First-principles data

compound & space group & system & theory & remark & result & lab value \\
\hline
Ti2PSb & P63/mmc & - & AM05 & - & electronic density of states near the Fermi level (within about 0.2 eV) 0.362 states/eV per atom & - \\
Rb$_2$PtBrCl$_2$I & Amm2 & - & r2SCAN & doubtful & hole eff. mass (directional harmonic avg.) 2.276 mₑ & - \\
Ti$_2$VS$_4$Te$_2$ & P3m1 & in the unit cell of W$_2$VS$_4$Te$_2$ & r2SCAN+D3(BJ) & - & average nearest-neighbor distance ⟨d$_{NN}$⟩ 2.496 Å; ⟨d⟩ from the Ti site to its 6 NNs 2.412 Å & - \\
TiPt$_2$Al & P4/mmm & -2% equibiaxial strain in (001) & EAM (force field) & doubtful: it relaxed to a cell whose proportions differ from the given one's by over 8% & wavenumber of the lowest-lying optical phonon at the Brillouin zone centre (negative if imaginary) 59.37 cm-1 & - \\
V3NiO8 & Cm & - & HSE06 & - & total magnetic moment per atom 0.2 Bohr magnetons per atom & - \\
neptunium(III) bromide & P6$_3$/m & - & WC & - & highest spin magnetic moment among all atomic sites 3.813 μB & - \\
Ti$_2$FeIr$_2$PdTl$_2$ & P$\bar{4}$m2 & in the unit cell of Ti$_2$FeIr$_2$PdAl$_2$ & r2SCAN & - & elastic constant C$_{44}$ 138.1 GPa; highest spin magnetic moment among all atomic sites 1.767 μB & - \\
cotunnite-type cadmium difluoride & - & +2% equibiaxial strain in (010) & HSE06 & - & longest F–neighbour distance in the first coordination sphere 2.347 Å; strain perpendicular to the (010) plane -1.611 % & - \\
NbIrCo & P6$_3$/mmc & - & HSE06 & - & electronic density of states near the Fermi level (within about 0.2 eV) 0.516 states/eV per atom; modulus of rigidity (Hill average) 144.5 GPa; aggregate Young's modulus Y (VRH) 373.5 GPa; elastic constant C$_{11}$ 518.3 GPa; elastic constant C$_{12}$ 242.3 GPa; elastic constant C$_{13}$ 159.1 GPa & - \\
chalcopyrite CGSe & - & - & HSE06 & - & mean atomic volume 22 Å³ per atom & volume = 21.76 Å³/atom (293 K, diffraction) \\
NiAg5In4 & C2/m & +1.2% biaxial strain in the (001) plane & r2SCAN & doubtful & elastic strain energy 1.712 meV atom⁻¹ & - \\
CuMg$_2$GaTe$_4$ & I$\bar{4}$2m & - & r2SCAN & - & mean atomic volume 30 Å³ per atom & - \\
C$_{18}$H$_{12}$N$_2$O$_2$ & P$\bar{1}$ & - & SCC-DFTB+LJ (tight binding) & - & calculated minimum direct band gap 1.581 eV & C18H12N2O2 (P-1): optical gap = 2.1 eV (film, UV-Vis absorption onset) \\
Al$_2$TeSe & P3m1 & - & r2SCAN+D3(BJ) & - & B$_0$ 27 GPa & - \\
Ca$_2$LaBiO$_6$ & R$\bar{3}$ & - & MACE-MPA-0+D3(BJ) (machine-learned potential) & - & elastic constant C$_{44}$ 48.70 GPa; ν (Hill average) 0.302; polycrystalline longitudinal sound velocity 5.610 km s⁻¹; shear sound speed (polycrystalline) 2.989 km s⁻¹; Debye temperature from elastic constants 399.2 K & - \\
CdTe2O5 & C2/c & - & LDA & doubtful & hole eff. mass (directional harmonic avg.) 2.185 mₑ & - \\
Pt$_2$PdNi$_3$ & P2/m & - & MACE-MPA-0 (machine-learned potential) & - & ΔH$_f$ -0.1 eV per atom & - \\
Pb$_4$SnSe$_2$Te$_3$ & R$\bar{3}$m & +2.25% equibiaxial strain in (0001) & HSE06 & - & mean atomic volume 33 Å³ per atom & - \\
AuAlO$_2$ & I$\bar{4}$2d & - & r2SCAN & - & calculated density 8.250 g cm⁻³; average nearest-neighbor distance ⟨d$_{NN}$⟩ 1.926 Å; lattice parameter a 4.979 Å; cell parameter along the c axis 8.312 Å; ⟨d⟩ from the Au site to its 4 NNs 2.430 Å & - \\
Lu$_3$O & P6$_3$/mcm & - & HSE06 & without LO-TO splitting & highest phonon wavenumber at q = 0 (without LO–TO splitting) 452 cm-1 & - \\
Cr$_3$Al$_4$ & I4/mmm & -1.6% equibiaxial strain in (001) & SCAN & - & mean atomic volume 13 Å³ per atom & - \\
PtSi4 & Ccce & at 2.5 GPa & HSE12s & - & electronic density of states near the Fermi level (within about 0.2 eV) 0.062 states/eV per atom & - \\
PdAu6Al & P4/mmm & - & MACE-MPA-0 (machine-learned potential) & - & modulus of rigidity (Hill average) 20.06 GPa; aggregate Young's modulus Y (VRH) 57.32 GPa; elastic constant C$_{11}$ 149.5 GPa; elastic constant C$_{12}$ 126.6 GPa; elastic constant C$_{13}$ 125.2 GPa; elastic constant C$_{33}$ 155.2 GPa & - \\
MgZnSn$_2$Sb$_4$ & I$\bar{4}$ & - & AM05 & doubtful: it includes the strain energy of another functional's geometry & ΔH$_f$ -0.1 eV per atom & - \\